Formula & Symmetry & Method & Atomic volume [Å³ per atom] & observed \\
\hline
body-centered cubic niobium & - & PBE & 18 & volume 18.56 Å³/atom (diffraction) \\
ordered Cd$_{0.5}$Zn$_{0.5}$S & R$\bar{3}$m, no. 166 & PBEsol & 18 & - \\
chalcopyrite copper aluminum diselenide & - & PET-OMat-S (machine-learned potential) & 22 & volume 21.54 Å³/atom (diffraction) \\
NdSb (neodymium antimonide) & I4/mmm, no. 139 & SevenNet-l3i5 (machine-learned potential) & 33 & NdSb (Fm-3m): volume 31.70 Å³/atom (diffraction) \\